First-principles data

SnP2 [Pa-3] by HSE (remark: doubtful: it includes the strain energy of another functional's geometry) → E_form 0.0 eV/atom
Mg5Rh4Ga2 [P-1] by PET-OMat-S (machine-learned potential) (remark: without LO-TO splitting) → highest-frequency Γ mode without LO–TO splitting 314 cm^-1
MgRhSi2 [Cmcm], (010)-oriented surface, 8.9 Å film by LDA → DOS near EF (about ±0.2 eV) 0.338 states/eV per atom
Co3Ag2Cu2 [I4mm], (100)-oriented surface, 4.0 Å film by HISS → calculated VBM–CBM gap 0.0 eV
HfZrAs2S2 [Imm2], (100) surface, 7.1 Å film by r²SCAN → surface energy γ 1.4 J/m2
tetragonal antiperovskite Cr3NAs by PBEsol+DMFT → maximum long-time d-shell magnetic moment in the paramagnetic phase 0.786 μ_B, largest instantaneous d-shell magnetic moment 2.214 μ_B, quasiparticle mass enhancement 1.901
Rb2NiBr4Cl2 [I4/mmm], Co substituting for Ni, 1 in 4 by r²SCAN → length of lattice vector a 7.129 Å, unit cell dimension c 10.40 Å, average of the 6 shortest interatomic distances from the doping site 2.359 Å, relative change in volume per atom 0.140 %
Y3CuAl3Si2 [P-62m], (10-10)-oriented surface, 5.9 Å film by r²SCAN → surface energy γ 1.3 J/m2
Rb4Hg2O [C2/m] by GGA-PBEsol → atomic volume 37 Å^3/atom
Mg2RuGa3 [R-3m], neutral gallium on the ruthenium site, 24-atom cell, from the pure elements by GGA-PBEsol → ΔEf 1.9 eV
Zn2SnSiN4 [Pmn21], (010)-oriented surface, 11.2 Å film by HSE → ionization potential (IP) 5.9 eV
CaMg2Au2 [P2/m], Pd substituting for Au, 1 in 12 by HSE → DOS near EF (about ±0.4 eV) 0.381 states/eV per atom
Hf4ZrCu [P4/mmm], (110)-oriented surface, 8.8 Å film by GGA-PBEsol → DOS near EF (about ±0.2 eV) 1.326 states/eV per atom
Co3PdN [Pm-3m] by N12 → DOS near EF (about ±0.4 eV) 1.254 states/eV per atom, spin polarization ratio near the Fermi energy -55.04 %, maximum site-projected spin moment 1.479 μ_B; vs observed: Co3PdN (Pm-3m): ordered moment = 1.2 μB (film, for Co, magnetometry)
L12 AuCu3 [Pm-3m], V substituting for Cu, 1 in 24 by r²SCAN → ΔE_sub 0.5 eV
TlCuS [P4/nmm], two-dimensional crystal, 1 layer by LDA → energy of cleavage 0.3 J/m2
Ru2Cu7Al3 [P3m1], Zn substituting for Cu (next to 4 Al and 10 Cu), 14.3% Zn by r²SCAN → DOS near EF (about ±0.4 eV) 0.503 states/eV per atom
BaP2O4H4 [Ccce], neutral missing hydrogen atom, 44-atom cell, from the pure elements by LDA (remark: doubtful: it includes the strain energy of another functional's geometry) → ΔEf 1.7 eV
ZrCoGe [Cmc21] by GGA-PBEsol → calculated VBM–CBM gap 0.0 eV
rutile GeO2 [P42/mnm], (100)-oriented surface, 4.4 Å film by LDA → ionization potential (IP) 8.9 eV
Au9AgIn2 [P4/mmm], neutral Au vacancy (site 3 of 4), 24-atom cell, from the pure elements by SG4 (remark: doubtful: it includes the strain energy of another functional's geometry) → ΔEf 0.7 eV
Sc4Ag2CuAl [R-3m] by PET-OMat-S (machine-learned potential) → incompressibility 80 GPa
Rb2SrSn2Se4 [C2/m], (100)-oriented surface, 7.9 Å film by LDA (remark: doubtful: it includes the strain energy of another functional's geometry) → surface energy γ 0.3 J/m2
Ni2SnSb [Pmmn], (100)-oriented surface, 11.9 Å film by HISS+SOC → DOS near EF (about ±0.2 eV) 0.398 states/eV per atom